DFT results

[vdW-DF] hexagonal BN, biaxially strained by -1.5% in the (0001) plane (remark: doubtful): directionally averaged hole effective mass (harmonic mean) = 1.150 m0
[PBE] VTiHf2O8 [No. 10], shear strain of +1.5% between the [001] and [010] directions: maximum local spin moment = 0.998 Bohr magnetons, energy relative to the unstrained structure = 0.908 meV per atom, shear component of the stress tensor = 1.655 GPa
[PBEsol0] Tl2SnCl6 [Fm-3m]: theoretical E_g = 4.4 eV
[PBE0@PBE] fluorite ZrO2: theoretical minimum direct energy gap = 6.331 eV [observed: ZrO2 (monoclinic, P21/c): smallest direct gap 5.3 eV (electron energy loss spectroscopy)]
[GFN1-xTB (tight binding)] ordered Ge0.5Si2.5N4 [No. 6], biaxially strained by -0.75% in the (100) plane: directionally averaged hole effective mass (harmonic mean) = 1.827 m0, energy relative to the unstrained structure = 1.353 meV per atom, direction-averaged in-plane stress σ_ip (positive for tension) = -2.518 GPa
[r²SCAN] Cu3PS4 [No. 4]: E_f = -0.3 eV atom⁻¹
[PBE] MnAuK2F6 [No. 225]: DOS near E_F (about ±0.2 eV) = 0.145 states/eV per atom, spin polarisation near the Fermi level = 100 %, maximum local spin moment = 3.710 Bohr magnetons
[PET-MAD-S 1.6 (machine-learned potential)] Ta2O5 [No. 59], biaxially strained by -2% in the (100) plane: energy relative to the unstrained structure = 14.93 meV per atom, direction-averaged in-plane stress σ_ip (positive for tension) = -9.376 GPa
[MACE-MPA-0 (machine-learned potential)] CuNa3Cl4 [No. 215]: K_0 = 23 GPa
[LDA] MgO [Fm-3m]: shear modulus (VRH average) = 137.0 GPa, polycrystalline Young's modulus (Hill) = 326.1 GPa, C11 = 333.1 GPa, C12 = 96.38 GPa, C44 = 151.2 GPa [observed: shear modulus 130 GPa (periclase, 298 K), Young's modulus 310 GPa (ceramic, 298 K), C11 293 GPa (single crystal), C12 95.1 GPa (periclase, single crystal, 298 K), C44 155 GPa (periclase, single crystal, 298 K, adiabatic)]
[SevenNet-l3i5 (machine-learned potential)] wurtzite CdSe, at 4 GPa: volume per atom = 28 Å³/atom [observed: CdSe (P63mc) at ambient pressure: volume 28.05 Å³/atom (diffraction)]
[LDA] ordered AlAs0.5Sb0.5 [No. 156]: E_f = -0.3 eV atom⁻¹